Calculated properties

With r2SCAN, we obtain for Ru2NdAsP (space group I4mm) a calculated band gap of 0.00 eV. Calculations on AlGaInP3 (space group P3m1) with PBE0 yield a calculated band gap of 2.58 eV. Calculations on trizinc dinitride (Zn3N2) (space group R-3c) with vdW-DF-cx yield a calculated band gap of 0.00 eV. As measured, Zn3N2 (cubic anti-bixbyite, Ia-3) has a band gap of 1.15 eV (film, optical transmittance and reflectance). Calculations on ordered Cs1.5Na1.5Bi (space group P3m1) with PBE0 yield a calculated band gap of 0.78 eV. Calculations on InAuCo (space group Imma) with r2SCAN yield a calculated band gap of 0.00 eV. With HSE06+D3(BJ), we obtain for CAl4Cl6O (space group R3m) a calculated band gap of 3.34 eV. With HLE17, we obtain for HfAg2SO6 (space group Fm-3m) (under 2.5 GPa pressure) a calculated band gap of 2.73 eV. Calculations on NaGe6 (space group Cmcm) with PBEsol yield a calculated band gap of 0.00 eV. With HSE06, we obtain for SnIn7Ni4Rh2 (space group Pm) a calculated band gap of 0.00 eV. With HSE06, we obtain for ZnHg2Cd3Te6 (space group Cm) a calculated band gap of 0.98 eV. With PBEsol, we obtain for inverse perovskite InSc3N (under 1.5 GPa pressure) a calculated band gap of 0.00 eV. With r2SCAN, we obtain for ordered Mg0.4Zn0.6Se0.6Te0.4 (space group R3m) (under 1 GPa pressure) a calculated band gap of 1.00 eV.